| Compound | Symmetry | System | Method | Result | measured |
|---|---|---|---|---|---|
| Sr5Se4Te | Immm | - | evGW@r2SCAN | calculated minimum direct band gap 3.834 eV | - |
| B3As2Bi | P3m1 | in the B3As2Sb lattice | HSE06 hybrid DFT | calculated minimum direct band gap 1.596 eV | - |
| CaO2 | Cmcm | - | TASK | calculated minimum direct band gap 4.225 eV | - |
| YTlTe2 | R-3m | - | r2SCAN meta-GGA | calculated minimum direct band gap 1.666 eV | - |
| SrCaAuSb | F-43m | +1.5% [100] uniaxial strain | DD-r2SCANH | calculated minimum direct band gap 0.898 eV | - |
| Li3SbTe4 | I-42m | - | B1WC | calculated minimum direct band gap 1.746 eV | - |
| Bi2ScAlO6 | R3 | - | DFT (PBEsol) | calculated minimum direct band gap 2.969 eV | - |
| Al2GeS | I-42d | under biaxial strain of -1% in the (110) plane | mBJ | calculated minimum direct band gap 2.001 eV | - |
| tetragonal YOF | - | +3% [110]/[001] shear strain | HSE06 hybrid DFT | calculated minimum direct band gap 6.883 eV | unstrained YOF (R-3m): band gap = 7.2 eV (powder) |
| Ti4Pt4In2BiSb | I-4 | +4.5% [110] uniaxial strain | HSE06 hybrid DFT | calculated minimum direct band gap 1.038 eV | - |
| Lu2TaBiO8 | C2 | - | DFT (PBEsol) | calculated minimum direct band gap 1.492 eV | - |
| Sn3SiO8 | R-3 | - | M06-2X | calculated minimum direct band gap 7.243 eV | - |
| Zn6S5Te | P3m1 | - | LC-ωPBE | calculated minimum direct band gap 5.919 eV | - |
| Cs2Sn2Cl5I | Amm2 | +1% biaxial strain in the (001) plane | HSE06 hybrid DFT | calculated minimum direct band gap 2.025 eV; E(ε) − E(0) 1.086 meV atom⁻¹; half-trace of the in-plane stress tensor (compression negative) 0.441 GPa | - |
| Y3Al2InN6 | C2/m | in the Y3Sc2InN6 lattice | HSE06 hybrid DFT | calculated minimum direct band gap 2.298 eV | - |
| Bi2O2Se | I4/mmm | -0.5% [100] uniaxial strain | DD-RSH-CAM | calculated minimum direct band gap 2.079 eV | - |
| Pb2Sn2CdTe5 | P3m1 | - | r2SCAN+SOC | calculated minimum direct band gap 0.531 eV | - |
| BaCaS2 | R-3m | in the SrCaS2 lattice | PBEsol+D3(BJ) | calculated minimum direct band gap 1.985 eV | - |
| Li4Sr3SnPbN6 | Cm | - | HSE06 hybrid DFT | calculated minimum direct band gap 2.063 eV | - |
| Be4IrGa | F-43m | - | HSE06 hybrid DFT | calculated minimum direct band gap 1.076 eV | - |
| Bi4SeTe5 | R-3m | - | HSE06 hybrid DFT | calculated minimum direct band gap 0.713 eV | - |
| CsRbCa2Bi2 | P4mm | - | HSE06 hybrid DFT | calculated minimum direct band gap 1.599 eV | - |
| In6WO12 | R-3 | +3% biaxial strain in the (0001) plane | B3LYP | calculated minimum direct band gap 3.883 eV | - |
| B2S3 | Cmc2_1 | +0.5% [100] uniaxial strain | HSE06 hybrid DFT | calculated minimum direct band gap 3.057 eV | - |